Relaxed structures from a DFT study of Y on C's site in C (Fd-3m)

They can include metastable forms and reference structures, such as a clean host or a free molecule. Learned potentials proposed many of the starting structures, and made any amorphous part.

A periodic cell (C127Y, charge +1, net moment 2 μB), relaxed in HSE06 with forces of up to 0.24 eV/Å left:
128
Lattice="7.1195 -7.1195 0 7.1195 0 7.1195 0 -7.1195 7.1195" pbc="T T T"
C 4.86 -3.965 1.34
C 3.144 -2.251 1.333
C 6.433 -5.456 1.644
C 1.608 -0.677 1.564
C 3.986 -4.885 2.231
C 2.228 -3.125 2.224
C 7.586 -8.486 2.254
C 5.738 -6.626 2.286
C 6.685 -7.547 3.124
C 8.455 -5.776 3.126
C 3.109 -4.005 3.117
C 1.344 -2.254 3.141
C 4.893 -2.221 3.108
C 3.144 -0.445 3.138
C 4.855 -5.775 3.155
C 6.678 -3.957 3.157
C 7.564 -10.238 4.006
C 5.789 -8.45 4.002
C 9.347 -8.456 4.012
C 3.999 -6.671 4.009
C 7.569 -6.667 4.013
C 2.224 -4.896 3.998
C 5.778 -4.884 4.023
C 4.002 -3.115 4.003
C 6.678 -2.27 4.844
C 6.681 -9.341 4.892
C 4.901 -7.561 4.891
C 8.459 -7.562 4.897
C 3.132 -5.793 4.875
C 6.677 -5.78 4.899
C 10.241 -5.784 4.894
C 1.333 -3.991 4.879
C 4.89 -4.011 4.897
C 8.461 -4.005 4.892
C 3.109 -2.229 4.893
C 4.86 -0.453 4.852
C 7.591 -11.995 5.764
C 5.79 -10.232 5.783
C 9.344 -10.23 5.784
C 4.013 -8.454 5.779
C 7.566 -8.451 5.784
C 11.105 -8.463 5.772
C 2.258 -6.658 5.755
C 5.788 -6.673 5.784
C 9.346 -6.672 5.783
C 4.007 -4.896 5.783
C 7.569 -4.895 5.782
C 5.778 -3.136 5.771
C 6.428 -0.761 6.343
C 1.51 -5.643 6.535
C 6.687 -11.111 6.681
C 4.901 -9.341 6.671
C 8.458 -9.339 6.673
C 3.132 -7.558 6.666
C 6.679 -7.562 6.672
C 10.232 -7.566 6.669
C 4.901 -5.784 6.671
C 8.458 -5.784 6.671
C 12.017 -5.796 6.684
C 3.133 -3.987 6.68
C 6.676 -4.012 6.667
C 10.241 -4.007 6.672
C 4.854 -2.269 6.662
C 8.455 -2.24 6.664
C 9.378 -11.984 7.546
C 12.856 -8.519 7.514
Y 7.319 -13.884 7.644
C 5.748 -11.951 7.595
C 4.003 -10.229 7.558
C 7.569 -10.223 7.566
C 11.118 -10.241 7.558
C 2.264 -8.482 7.555
C 5.789 -8.451 7.56
C 9.345 -8.451 7.562
C 4.014 -6.673 7.56
C 7.567 -6.673 7.561
C 11.117 -6.673 7.56
C 5.788 -4.896 7.561
C 9.346 -4.896 7.559
C 7.569 -3.126 7.554
C 10.242 -9.34 8.448
C 4.902 -7.562 8.45
C 8.458 -7.562 8.45
C 12.011 -7.551 8.438
C 3.132 -5.777 8.445
C 6.679 -5.785 8.449
C 4.9 -4.004 8.448
C 8.459 -4.01 8.45
C 6.685 -2.237 8.434
C 8.463 -11.105 8.454
C 6.677 -9.335 8.453
C 10.232 -5.781 8.453
C 11.133 -12.011 9.341
C 5.779 -10.212 9.35
C 9.353 -10.225 9.341
C 12.908 -10.234 9.338
C 4.014 -8.454 9.341
C 7.569 -8.451 9.339
C 11.132 -8.45 9.338
C 5.788 -6.673 9.338
C 9.345 -6.674 9.339
C 7.566 -4.897 9.338
C 9.383 -13.787 9.369
C 7.564 -11.939 9.408
C 10.243 -11.12 10.23
C 8.462 -9.34 10.228
C 12.024 -9.34 10.227
C 6.677 -7.566 10.222
C 10.241 -7.561 10.227
C 4.901 -5.783 10.228
C 8.458 -5.785 10.226
C 6.681 -4.005 10.229
C 11.123 -13.79 11.116
C 9.353 -12.01 11.126
C 12.909 -12.015 11.12
C 7.571 -10.232 11.12
C 11.132 -10.232 11.12
C 5.779 -8.463 11.099
C 9.353 -8.454 11.113
C 7.569 -6.679 11.111
C 12.025 -11.124 12.012
C 10.243 -9.343 12.008
C 8.462 -7.566 11.994
C 6.688 -5.794 12
C 12.867 -13.827 12.839
C 7.562 -8.522 12.826
C 11.135 -12.015 12.902
C 9.353 -10.24 12.897

A periodic cell (C127Y, charge +2, net moment 1 μB), relaxed in DD-RSH-CAM with forces of up to 0.27 eV/Å left:
128
Lattice="7.1195 -7.1195 0 7.1195 0 7.1195 0 -7.1195 7.1195" pbc="T T T"
C 3.138 -2.248 1.334
C 4.857 -3.96 1.354
C 1.564 -0.637 1.515
C 6.438 -5.42 1.69
C 7.581 -8.475 2.241
C 3.982 -4.883 2.235
C 2.224 -3.124 2.223
C 5.748 -6.628 2.293
C 6.689 -7.547 3.13
C 8.462 -5.776 3.135
C 3.105 -4.004 3.118
C 1.343 -2.246 3.133
C 4.886 -2.219 3.107
C 3.136 -0.447 3.133
C 4.854 -5.764 3.158
C 6.665 -3.952 3.164
C 7.564 -10.234 4.002
C 5.789 -8.451 4.004
C 9.343 -8.455 4.01
C 4.002 -6.674 4.008
C 7.571 -6.665 4.017
C 2.222 -4.897 4
C 5.774 -4.882 4.031
C 3.998 -3.115 4.003
C 6.665 -2.276 4.84
C 6.683 -9.341 4.894
C 4.902 -7.562 4.894
C 8.459 -7.562 4.899
C 3.131 -5.792 4.874
C 6.677 -5.78 4.903
C 10.245 -5.787 4.897
C 1.335 -3.989 4.877
C 4.884 -4.012 4.9
C 8.464 -4.008 4.894
C 3.105 -2.23 4.891
C 4.859 -0.467 4.85
C 7.59 -11.997 5.766
C 5.79 -10.231 5.785
C 9.342 -10.231 5.784
C 4.015 -8.455 5.78
C 7.567 -8.45 5.786
C 11.102 -8.466 5.771
C 2.257 -6.666 5.758
C 5.788 -6.673 5.786
C 9.347 -6.673 5.784
C 4.003 -4.897 5.785
C 7.57 -4.897 5.784
C 5.775 -3.142 5.77
C 6.446 -0.801 6.314
C 1.504 -5.655 6.545
C 6.692 -11.106 6.684
C 4.903 -9.341 6.673
C 8.46 -9.338 6.673
C 3.133 -7.56 6.666
C 6.679 -7.562 6.673
C 10.231 -7.567 6.669
C 4.9 -5.784 6.672
C 8.459 -5.786 6.673
C 12.017 -5.802 6.691
C 3.132 -3.986 6.679
C 6.677 -4.016 6.668
C 10.246 -4.011 6.674
C 4.855 -2.27 6.653
C 8.464 -2.251 6.662
C 12.869 -8.524 7.517
Y 7.218 -13.819 7.594
C 9.377 -11.988 7.552
C 5.756 -11.943 7.602
C 4.003 -10.229 7.559
C 7.572 -10.219 7.569
C 11.122 -10.239 7.561
C 2.26 -8.479 7.551
C 9.346 -8.452 7.563
C 5.789 -8.45 7.562
C 4.013 -6.673 7.56
C 7.568 -6.674 7.561
C 11.114 -6.674 7.562
C 5.788 -4.899 7.561
C 9.347 -4.897 7.56
C 7.572 -3.131 7.552
C 10.244 -9.338 8.448
C 4.901 -7.562 8.449
C 12.01 -7.548 8.436
C 3.132 -5.779 8.445
C 6.679 -5.786 8.449
C 4.902 -4.007 8.449
C 8.459 -4.012 8.45
C 6.689 -2.244 8.434
C 8.469 -11.099 8.455
C 6.678 -9.333 8.454
C 8.459 -7.563 8.45
C 10.231 -5.782 8.455
C 11.133 -12.013 9.342
C 9.359 -10.224 9.344
C 12.908 -10.237 9.339
C 4.009 -8.452 9.339
C 7.57 -8.451 9.339
C 11.136 -8.453 9.34
C 5.789 -6.675 9.337
C 9.346 -6.675 9.339
C 7.567 -4.899 9.338
C 9.374 -13.785 9.359
C 7.586 -11.931 9.419
C 5.776 -10.205 9.353
C 10.248 -11.121 10.232
C 8.465 -9.34 10.227
C 12.028 -9.341 10.229
C 6.678 -7.567 10.221
C 10.245 -7.561 10.226
C 4.903 -5.786 10.228
C 8.46 -5.786 10.225
C 6.683 -4.008 10.229
C 11.123 -13.791 11.116
C 9.36 -12.01 11.13
C 12.91 -12.017 11.119
C 7.578 -10.233 11.121
C 11.136 -10.234 11.121
C 5.777 -8.465 11.094
C 9.359 -8.457 11.111
C 7.572 -6.682 11.107
C 12.03 -11.126 12.013
C 10.248 -9.345 12.008
C 8.469 -7.568 11.987
C 6.693 -5.797 11.995
C 12.88 -13.834 12.835
C 7.589 -8.533 12.819
C 11.141 -12.016 12.903
C 9.361 -10.245 12.896

A periodic cell (C127Y, charge +1), relaxed in DD-RSH-CAM with forces of up to 0.33 eV/Å left:
128
Lattice="7.1195 -7.1195 0 7.1195 0 7.1195 0 -7.1195 7.1195" pbc="T T T"
Y 7.122 -6.677 0.454
C 3.133 -2.24 1.322
C 4.853 -3.956 1.352
C 1.509 -0.559 1.438
C 6.449 -5.419 1.694
C 7.601 -8.465 2.231
C 3.981 -4.881 2.236
C 2.224 -3.115 2.22
C 5.746 -6.623 2.302
C 6.693 -7.548 3.124
C 8.472 -5.781 3.131
C 3.101 -4.001 3.117
C 1.332 -2.236 3.123
C 4.885 -2.217 3.105
C 3.131 -0.435 3.125
C 4.852 -5.765 3.161
C 6.666 -3.954 3.163
C 7.571 -10.234 4.002
C 5.794 -8.45 4.002
C 9.343 -8.452 4.002
C 4.001 -6.673 4.012
C 7.574 -6.665 4.013
C 2.223 -4.897 4.003
C 5.775 -4.883 4.032
C 3.996 -3.115 4.003
C 6.667 -2.276 4.842
C 4.854 -0.465 4.845
C 6.686 -9.343 4.893
C 4.905 -7.564 4.893
C 8.46 -7.563 4.896
C 3.13 -5.795 4.88
C 6.679 -5.782 4.902
C 10.246 -5.788 4.896
C 1.332 -3.993 4.881
C 4.884 -4.012 4.9
C 8.467 -4.009 4.896
C 3.101 -2.229 4.888
C 7.6 -12.003 5.773
C 5.794 -10.233 5.786
C 9.343 -10.234 5.785
C 4.017 -8.455 5.782
C 7.569 -8.451 5.784
C 11.101 -8.468 5.769
C 2.259 -6.666 5.768
C 5.79 -6.674 5.786
C 9.347 -6.674 5.783
C 4.004 -4.9 5.787
C 7.571 -4.897 5.784
C 5.775 -3.144 5.77
C 6.452 -0.808 6.312
C 1.503 -5.673 6.567
C 6.692 -11.111 6.687
C 4.905 -9.343 6.673
C 8.46 -9.34 6.673
C 3.133 -7.568 6.67
C 6.681 -7.563 6.673
C 10.231 -7.568 6.669
C 4.901 -5.787 6.674
C 8.461 -5.786 6.673
C 12.012 -5.799 6.688
C 3.132 -3.991 6.682
C 6.679 -4.015 6.669
C 10.247 -4.01 6.675
C 4.852 -2.275 6.653
C 8.474 -2.247 6.667
C 12.865 -8.536 7.511
C 9.38 -11.996 7.553
C 5.748 -11.935 7.611
C 4.003 -10.227 7.563
C 7.574 -10.223 7.571
C 11.121 -10.243 7.561
C 2.263 -8.475 7.57
C 5.79 -8.451 7.563
C 9.347 -8.453 7.563
C 4.013 -6.675 7.562
C 7.569 -6.675 7.562
C 11.114 -6.675 7.562
C 5.79 -4.899 7.561
C 9.347 -4.896 7.561
C 7.574 -3.127 7.553
C 10.246 -9.34 8.449
C 12.01 -7.55 8.437
C 6.692 -2.239 8.436
C 8.473 -11.104 8.457
C 6.68 -9.335 8.455
C 4.901 -7.563 8.45
C 8.461 -7.564 8.451
C 3.133 -5.782 8.454
C 6.681 -5.786 8.451
C 10.231 -5.781 8.456
C 4.904 -4.007 8.45
C 8.461 -4.009 8.451
C 11.136 -12.014 9.342
C 9.361 -10.226 9.345
C 12.913 -10.236 9.338
C 4.005 -8.45 9.337
C 7.571 -8.453 9.34
C 11.137 -8.453 9.34
C 5.79 -6.676 9.338
C 9.347 -6.676 9.341
C 7.569 -4.898 9.339
C 9.38 -13.804 9.356
C 7.595 -11.935 9.419
C 5.775 -10.205 9.354
C 10.251 -11.123 10.233
C 8.467 -9.341 10.229
C 12.031 -9.342 10.229
C 6.68 -7.568 10.223
C 10.246 -7.562 10.228
C 4.905 -5.786 10.231
C 8.46 -5.786 10.228
C 6.686 -4.006 10.231
C 11.121 -13.795 11.113
C 9.361 -12.012 11.129
C 12.913 -12.019 11.121
C 7.58 -10.235 11.122
C 11.139 -10.235 11.122
C 5.776 -8.467 11.094
C 9.361 -8.457 11.114
C 7.574 -6.684 11.111
C 12.032 -11.127 12.015
C 10.251 -9.346 12.01
C 8.473 -7.569 11.993
C 6.693 -5.8 12
C 12.869 -13.844 12.824
C 7.595 -8.533 12.824
C 11.138 -12.016 12.903
C 9.362 -10.244 12.899

A periodic cell (C127Y, net moment 1 μB), relaxed in DD-RSH-CAM with forces of up to 0.24 eV/Å left:
128
Lattice="7.1195 -7.1195 0 7.1195 0 7.1195 0 -7.1195 7.1195" pbc="T T T"
C 4.856 -3.96 1.339
C 3.14 -2.244 1.321
C 1.545 -0.593 1.475
C 6.413 -5.443 1.669
C 7.606 -8.471 2.238
C 3.984 -4.884 2.233
C 2.226 -3.118 2.221
C 5.737 -6.627 2.291
C 6.69 -7.549 3.119
C 8.464 -5.782 3.123
C 3.106 -4.003 3.115
C 1.332 -2.24 3.127
C 4.892 -2.219 3.107
C 3.138 -0.433 3.131
C 4.855 -5.777 3.157
C 6.682 -3.959 3.158
C 7.571 -10.235 4.003
C 5.793 -8.45 4
C 9.345 -8.453 4.005
C 4.001 -6.672 4.01
C 7.571 -6.668 4.009
C 2.225 -4.896 4.001
C 5.779 -4.885 4.025
C 4.001 -3.115 4.003
C 6.682 -2.27 4.847
C 4.857 -0.451 4.848
C 6.684 -9.344 4.892
C 4.903 -7.563 4.892
C 8.46 -7.563 4.895
C 3.136 -5.797 4.876
C 6.679 -5.782 4.899
C 10.243 -5.787 4.894
C 1.331 -3.991 4.878
C 4.891 -4.011 4.898
C 8.463 -4.007 4.894
C 3.106 -2.228 4.89
C 7.602 -11.999 5.768
C 5.793 -10.235 5.786
C 9.345 -10.233 5.784
C 4.016 -8.455 5.782
C 7.568 -8.453 5.784
C 11.104 -8.465 5.771
C 2.263 -6.661 5.761
C 5.79 -6.674 5.785
C 9.346 -6.674 5.783
C 4.008 -4.897 5.785
C 7.57 -4.896 5.784
C 5.778 -3.138 5.772
C 6.414 -0.783 6.333
C 1.53 -5.645 6.536
C 6.689 -11.117 6.686
C 4.904 -9.344 6.673
C 8.459 -9.342 6.673
C 3.134 -7.567 6.67
C 6.681 -7.564 6.672
C 10.231 -7.567 6.669
C 4.902 -5.786 6.673
C 8.46 -5.785 6.672
C 12.013 -5.797 6.685
C 3.137 -3.988 6.684
C 6.679 -4.012 6.669
C 10.243 -4.007 6.674
C 4.855 -2.27 6.665
C 8.465 -2.237 6.669
C 9.384 -11.99 7.548
C 12.857 -8.523 7.516
Y 7.243 -13.811 7.576
C 5.739 -11.946 7.605
C 4.003 -10.228 7.565
C 7.571 -10.227 7.569
C 11.121 -10.242 7.559
C 2.269 -8.482 7.576
C 5.79 -8.452 7.562
C 9.346 -8.454 7.562
C 4.014 -6.675 7.562
C 7.568 -6.675 7.562
C 11.115 -6.674 7.562
C 5.79 -4.897 7.562
C 9.346 -4.896 7.561
C 7.571 -3.123 7.555
C 10.242 -9.342 8.45
C 12.012 -7.552 8.439
C 6.69 -2.233 8.437
C 8.464 -11.113 8.455
C 6.679 -9.337 8.455
C 4.903 -7.563 8.451
C 8.46 -7.564 8.451
C 3.133 -5.783 8.454
C 6.681 -5.785 8.451
C 10.231 -5.782 8.455
C 4.903 -4.005 8.451
C 8.46 -4.008 8.451
C 11.136 -12.014 9.342
C 9.354 -10.229 9.343
C 12.912 -10.233 9.338
C 4.01 -8.453 9.34
C 7.57 -8.453 9.34
C 11.133 -8.452 9.34
C 5.79 -6.675 9.339
C 9.346 -6.675 9.341
C 7.568 -4.897 9.34
C 9.387 -13.809 9.366
C 7.566 -11.944 9.411
C 5.779 -10.212 9.352
C 10.246 -11.124 10.232
C 8.463 -9.342 10.23
C 12.027 -9.341 10.228
C 6.679 -7.567 10.225
C 10.242 -7.562 10.23
C 4.904 -5.785 10.232
C 8.459 -5.786 10.229
C 6.684 -4.005 10.231
C 11.122 -13.797 11.115
C 9.354 -12.013 11.126
C 12.912 -12.018 11.123
C 7.571 -10.234 11.122
C 11.135 -10.234 11.121
C 5.779 -8.464 11.099
C 9.354 -8.456 11.117
C 7.571 -6.681 11.115
C 12.027 -11.127 12.015
C 10.246 -9.345 12.011
C 8.464 -7.567 12.001
C 6.689 -5.798 12.004
C 12.86 -13.838 12.835
C 7.567 -8.524 12.832
C 11.133 -12.016 12.904
C 9.354 -10.24 12.9

A periodic cell (C127Y, charge -1), relaxed in DD-RSH-CAM with forces of up to 0.12 eV/Å left:
128
Lattice="7.1195 -7.1195 0 7.1195 0 7.1195 0 -7.1195 7.1195" pbc="T T T"
C 4.861 -3.969 1.327
C 3.144 -2.25 1.322
C 1.568 -0.651 1.537
C 6.417 -5.511 1.611
C 3.989 -4.89 2.228
C 2.227 -3.122 2.224
C 7.603 -8.487 2.255
C 5.736 -6.636 2.276
C 6.684 -7.555 3.118
C 4.861 -5.793 3.149
C 8.453 -5.788 3.118
C 3.111 -4.006 3.111
C 6.685 -3.97 3.148
C 1.328 -2.248 3.136
C 4.897 -2.221 3.109
C 3.143 -0.434 3.137
C 7.569 -10.234 4.002
C 5.789 -8.452 4.002
C 9.346 -8.455 4.01
C 4.003 -6.671 4.005
C 7.565 -6.672 4.008
C 2.228 -4.894 3.994
C 5.78 -4.89 4.017
C 4.003 -3.115 4.002
C 6.679 -9.345 4.893
C 4.899 -7.564 4.892
C 8.457 -7.564 4.896
C 3.146 -5.796 4.865
C 6.676 -5.783 4.898
C 10.237 -5.786 4.893
C 1.33 -3.98 4.867
C 4.897 -4.009 4.896
C 8.457 -4.006 4.893
C 6.685 -2.261 4.857
C 3.111 -2.224 4.893
C 4.861 -0.439 4.856
C 7.607 -11.979 5.747
C 2.272 -6.646 5.745
C 5.789 -10.236 5.786
C 9.347 -10.226 5.781
C 4.01 -8.454 5.784
C 7.565 -8.453 5.784
C 11.109 -8.46 5.777
C 5.787 -6.675 5.784
C 9.343 -6.675 5.784
C 4.015 -4.893 5.78
C 7.565 -4.896 5.784
C 5.78 -3.13 5.777
C 6.418 -0.725 6.399
C 1.584 -5.568 6.457
C 6.685 -11.12 6.683
C 4.899 -9.345 6.674
C 8.457 -9.341 6.673
C 3.128 -7.563 6.674
C 6.677 -7.565 6.673
C 10.231 -7.566 6.671
C 4.902 -5.785 6.673
C 8.457 -5.785 6.673
C 12.012 -5.795 6.682
C 3.146 -3.978 6.683
C 6.677 -4.01 6.671
C 10.237 -4.006 6.674
C 4.861 -2.262 6.679
C 8.454 -2.23 6.675
Y 7.451 -13.778 7.549
C 9.391 -11.976 7.534
C 12.856 -8.507 7.524
C 5.737 -11.964 7.604
C 4.002 -10.232 7.567
C 7.566 -10.23 7.565
C 11.123 -10.237 7.558
C 2.267 -8.49 7.589
C 5.787 -8.453 7.563
C 9.343 -8.454 7.563
C 4.012 -6.675 7.562
C 7.565 -6.675 7.562
C 11.118 -6.675 7.563
C 5.788 -4.897 7.562
C 9.343 -4.896 7.562
C 7.566 -3.12 7.56
C 8.454 -11.12 8.449
C 12.012 -7.556 8.443
C 3.128 -5.787 8.45
C 6.684 -2.231 8.443
C 6.677 -9.34 8.454
C 10.237 -9.345 8.451
C 4.902 -7.564 8.452
C 8.457 -7.565 8.453
C 6.678 -5.785 8.452
C 10.231 -5.784 8.454
C 4.899 -4.005 8.451
C 8.457 -4.008 8.452
C 11.13 -12.016 9.341
C 5.78 -10.22 9.347
C 9.345 -10.234 9.342
C 12.908 -10.234 9.339
C 4.013 -8.456 9.343
C 7.566 -8.454 9.341
C 11.126 -8.453 9.34
C 5.788 -6.675 9.341
C 9.343 -6.675 9.341
C 7.566 -4.896 9.341
C 9.386 -13.822 9.377
C 7.538 -11.965 9.392
C 10.238 -11.126 10.231
C 8.457 -9.345 10.232
C 12.02 -9.343 10.23
C 6.677 -7.567 10.227
C 10.237 -7.564 10.232
C 4.899 -5.786 10.233
C 8.458 -5.785 10.228
C 6.679 -4.005 10.232
C 11.122 -13.798 11.119
C 9.344 -12.015 11.123
C 12.909 -12.018 11.124
C 7.561 -10.235 11.122
C 11.127 -10.235 11.122
C 5.78 -8.46 11.107
C 9.345 -8.454 11.121
C 7.566 -6.678 11.117
C 12.021 -11.128 12.015
C 10.238 -9.344 12.013
C 8.454 -7.561 12.008
C 6.686 -5.796 12.007
C 12.856 -13.837 12.851
C 11.127 -12.017 12.905
C 9.345 -10.236 12.903
C 7.538 -8.506 12.852

A periodic cell (C127Y, charge +3, net moment 2 μB), relaxed in DD-RSH-CAM with forces of up to 0.13 eV/Å left:
128
Lattice="7.1195 -7.1195 0 7.1195 0 7.1195 0 -7.1195 7.1195" pbc="T T T"
C 3.135 -2.247 1.338
C 4.853 -3.957 1.358
C 1.56 -0.631 1.517
C 6.455 -5.427 1.689
C 7.577 -8.474 2.241
C 3.983 -4.883 2.234
C 2.222 -3.123 2.223
C 5.756 -6.628 2.294
C 6.69 -7.547 3.133
C 8.461 -5.774 3.141
C 3.106 -4.002 3.115
C 1.342 -2.247 3.134
C 4.885 -2.219 3.106
C 3.134 -0.451 3.134
C 4.854 -5.759 3.16
C 6.66 -3.95 3.167
C 7.561 -10.235 4.002
C 5.789 -8.453 4.005
C 9.341 -8.454 4.01
C 4 -6.679 4.01
C 7.571 -6.666 4.02
C 2.222 -4.895 3.995
C 5.775 -4.882 4.032
C 3.998 -3.115 4.003
C 6.66 -2.28 4.838
C 4.854 -0.471 4.845
C 6.683 -9.341 4.896
C 4.903 -7.563 4.895
C 8.459 -7.562 4.901
C 3.135 -5.779 4.871
C 6.676 -5.781 4.905
C 10.245 -5.787 4.899
C 1.342 -3.983 4.87
C 4.885 -4.011 4.899
C 8.464 -4.01 4.897
C 3.106 -2.228 4.89
C 7.577 -11.995 5.764
C 5.789 -10.232 5.784
C 9.342 -10.227 5.782
C 4.015 -8.457 5.78
C 7.567 -8.451 5.787
C 11.103 -8.466 5.771
C 2.251 -6.687 5.763
C 5.788 -6.675 5.787
C 9.348 -6.673 5.786
C 4.007 -4.897 5.785
C 7.57 -4.898 5.786
C 5.775 -3.144 5.77
C 6.455 -0.803 6.316
C 1.56 -5.599 6.488
C 4.853 -2.273 6.647
C 6.69 -11.104 6.69
C 4.903 -9.342 6.674
C 8.46 -9.336 6.675
C 3.135 -7.565 6.673
C 6.68 -7.562 6.675
C 10.231 -7.567 6.67
C 4.902 -5.786 6.673
C 8.459 -5.787 6.674
C 12.017 -5.804 6.691
C 3.135 -3.983 6.667
C 6.676 -4.017 6.668
C 10.245 -4.012 6.675
C 8.462 -2.254 6.662
C 12.875 -8.527 7.516
Y 7.193 -13.795 7.561
C 9.372 -11.994 7.574
C 5.755 -11.942 7.609
C 4 -10.227 7.558
C 7.571 -10.217 7.571
C 11.12 -10.242 7.566
C 2.252 -8.475 7.551
C 5.788 -8.45 7.562
C 9.348 -8.451 7.564
C 4.016 -6.675 7.562
C 7.568 -6.675 7.562
C 11.117 -6.675 7.562
C 5.788 -4.899 7.562
C 9.348 -4.899 7.56
C 7.571 -3.133 7.553
C 10.245 -9.338 8.45
C 12.016 -7.546 8.433
C 6.68 -5.787 8.45
C 8.459 -4.014 8.449
C 6.689 -2.246 8.434
C 8.462 -11.095 8.462
C 6.676 -9.332 8.456
C 4.902 -7.564 8.451
C 8.459 -7.563 8.45
C 3.135 -5.785 8.451
C 10.231 -5.782 8.455
C 4.903 -4.008 8.45
C 11.134 -12.012 9.344
C 9.361 -10.223 9.347
C 12.909 -10.237 9.34
C 4.007 -8.452 9.339
C 7.57 -8.451 9.339
C 11.141 -8.453 9.34
C 5.788 -6.675 9.337
C 9.348 -6.677 9.339
C 7.567 -4.899 9.338
C 9.371 -13.782 9.361
C 7.587 -11.929 9.426
C 5.775 -10.206 9.355
C 10.248 -11.122 10.234
C 8.464 -9.34 10.228
C 12.029 -9.342 10.229
C 6.676 -7.569 10.22
C 10.245 -7.562 10.225
C 4.903 -5.787 10.229
C 8.459 -5.787 10.223
C 6.683 -4.009 10.228
C 11.12 -13.79 11.114
C 9.361 -12.01 11.133
C 12.908 -12.016 11.119
C 7.581 -10.234 11.122
C 11.136 -10.234 11.122
C 5.775 -8.467 11.093
C 9.361 -8.46 11.111
C 7.571 -6.684 11.104
C 12.029 -11.127 12.014
C 10.248 -9.347 12.01
C 8.461 -7.575 11.983
C 6.69 -5.803 11.991
C 12.876 -13.841 12.83
C 7.587 -8.54 12.817
C 11.141 -12.016 12.904
C 9.361 -10.246 12.897

A periodic cell (C127Y, charge +1, net moment 2 μB), relaxed in DD-RSH-CAM with forces of up to 0.37 eV/Å left:
128
Lattice="7.1195 -7.1195 0 7.1195 0 7.1195 0 -7.1195 7.1195" pbc="T T T"
C 4.86 -3.964 1.34
C 3.143 -2.249 1.333
C 6.435 -5.461 1.645
C 1.599 -0.672 1.559
C 3.987 -4.886 2.231
C 2.227 -3.124 2.224
C 7.583 -8.485 2.253
C 5.739 -6.628 2.285
C 6.684 -7.547 3.125
C 8.455 -5.777 3.127
C 3.11 -4.005 3.116
C 1.343 -2.253 3.14
C 4.894 -2.221 3.108
C 3.143 -0.446 3.136
C 4.856 -5.776 3.155
C 6.679 -3.958 3.156
C 7.564 -10.237 4.005
C 5.788 -8.451 4.003
C 9.347 -8.456 4.011
C 3.999 -6.67 4.008
C 7.569 -6.668 4.013
C 2.225 -4.896 3.998
C 5.778 -4.885 4.022
C 4.002 -3.115 4.002
C 6.678 -2.27 4.843
C 6.681 -9.341 4.893
C 4.9 -7.561 4.892
C 8.459 -7.563 4.897
C 3.135 -5.792 4.873
C 6.677 -5.78 4.9
C 10.24 -5.784 4.894
C 1.334 -3.99 4.877
C 4.891 -4.01 4.897
C 8.461 -4.005 4.893
C 3.11 -2.229 4.892
C 4.859 -0.453 4.851
C 7.596 -11.995 5.764
C 5.79 -10.232 5.784
C 9.344 -10.23 5.783
C 4.013 -8.454 5.779
C 7.566 -8.451 5.784
C 11.105 -8.463 5.773
C 2.261 -6.655 5.753
C 5.788 -6.674 5.784
C 9.346 -6.672 5.783
C 4.008 -4.895 5.782
C 7.569 -4.896 5.783
C 5.778 -3.136 5.771
C 6.429 -0.763 6.347
C 1.515 -5.642 6.536
C 6.689 -11.113 6.682
C 4.901 -9.341 6.671
C 8.459 -9.339 6.672
C 3.132 -7.557 6.665
C 6.679 -7.562 6.672
C 10.231 -7.566 6.669
C 4.902 -5.783 6.671
C 8.459 -5.784 6.672
C 12.016 -5.797 6.685
C 3.136 -3.984 6.68
C 6.676 -4.013 6.668
C 10.241 -4.007 6.672
C 4.854 -2.269 6.663
C 8.454 -2.239 6.665
C 9.382 -11.982 7.544
C 12.856 -8.519 7.515
Y 7.317 -13.861 7.63
C 5.748 -11.951 7.598
C 4.002 -10.228 7.559
C 7.57 -10.224 7.566
C 11.119 -10.24 7.558
C 2.263 -8.481 7.556
C 5.789 -8.451 7.56
C 9.345 -8.452 7.562
C 4.014 -6.673 7.56
C 7.568 -6.673 7.561
C 11.117 -6.674 7.561
C 5.788 -4.896 7.561
C 9.346 -4.896 7.56
C 7.569 -3.126 7.555
C 10.241 -9.34 8.449
C 4.903 -7.562 8.449
C 12.011 -7.552 8.439
C 3.132 -5.777 8.444
C 6.679 -5.785 8.449
C 4.9 -4.004 8.448
C 8.459 -4.01 8.45
C 6.684 -2.237 8.434
C 8.463 -11.107 8.453
C 6.678 -9.335 8.453
C 8.459 -7.562 8.45
C 10.232 -5.782 8.453
C 11.133 -12.011 9.341
C 5.779 -10.212 9.349
C 9.352 -10.226 9.342
C 12.908 -10.235 9.338
C 4.014 -8.454 9.341
C 7.569 -8.451 9.338
C 11.13 -8.451 9.339
C 5.789 -6.673 9.338
C 9.345 -6.674 9.339
C 7.566 -4.897 9.339
C 9.382 -13.787 9.368
C 7.563 -11.939 9.408
C 10.243 -11.121 10.231
C 8.462 -9.34 10.228
C 12.024 -9.34 10.227
C 6.678 -7.566 10.223
C 10.241 -7.561 10.228
C 4.902 -5.783 10.229
C 8.459 -5.785 10.227
C 6.681 -4.006 10.229
C 11.121 -13.79 11.115
C 9.352 -12.01 11.126
C 12.91 -12.016 11.121
C 7.57 -10.233 11.119
C 11.132 -10.233 11.121
C 5.779 -8.462 11.098
C 9.351 -8.454 11.114
C 7.57 -6.679 11.112
C 12.026 -11.126 12.013
C 10.242 -9.343 12.009
C 8.462 -7.565 11.996
C 6.689 -5.795 12.001
C 12.866 -13.831 12.838
C 7.561 -8.523 12.826
C 11.134 -12.015 12.903
C 9.352 -10.239 12.898
